orthorhombic SbNi3; PBE; density of states within about 0.2 eV of the Fermi level: 0.717 states/eV per atom
MnSi (space group F-43m); PBE; density of states within about 0.2 eV of the Fermi level: 0.616 states/eV per atom; mean Fermi velocity: 4.846 10⁵ m/s; spin polarisation near the Fermi level: -12.46 %; largest spin moment on one atom: 2.803 μB; energy relative to the P213 structure: 1195 meV/atom; vs expt.: MnSi (cubic B20, P213): ordered moment = 0.4 μB (for Mn, 0 K)
PbSiCSn (space group Pmm2); LDA; density of states within about 0.2 eV of the Fermi level: 0.270 states/eV per atom; mean Fermi velocity: 8.802 10⁵ m/s
Zr3NbC4 (space group R-3m), +2% biaxial strain in the (0001) plane, other dimensions held; WC; density of states within about 0.2 eV of the Fermi level: 0.282 states/eV per atom
HfTaSe4 (space group P2/m); PBEsol; density of states within about 0.2 eV of the Fermi level: 0.346 states/eV per atom
NbNI, 2D sheet; PBEsol; density of states within about 0.2 eV of the Fermi level: 0.522 states/eV per atom
RuNbN2 (space group R-3m); PBEsol; density of states within about 0.2 eV of the Fermi level: 0.411 states/eV per atom; mean Fermi velocity: 5.695 10⁵ m/s
AgSnCu2 (space group P-6m2); r2SCAN; density of states within about 0.2 eV of the Fermi level: 0.415 states/eV per atom; mean Fermi velocity: 9.254 10⁵ m/s
SiGe (space group P63/mmc); PW91; density of states within about 0.2 eV of the Fermi level: 0.360 states/eV per atom; mean Fermi velocity: 11.23 10⁵ m/s
TiSSe, 2D sheet; LDA; density of states within about 0.2 eV of the Fermi level: 0.284 states/eV per atom; mean in-plane Young's modulus of the sheet: 67.93 N/m
Co2YSi2 (space group I4/mmm), same cell size and shape as YCo2Ge2; RPBE; density of states within about 0.2 eV of the Fermi level: 0.588 states/eV per atom
In (space group Fm-3m); PBE; density of states within about 0.2 eV of the Fermi level: 0.478 states/eV per atom; mean Fermi velocity: 13.81 10⁵ m/s; shear modulus (Hill average): 3.03 GPa; Young's modulus (Hill average): 8.82 GPa; elastic constant C11: 35.89 GPa; elastic constant C12: 35.06 GPa; vs expt.: In (A6, I4/mmm): shear modulus = 3.68 GPa; In (face-centred tetragonal, I4/mmm): Young's modulus = 10.8 GPa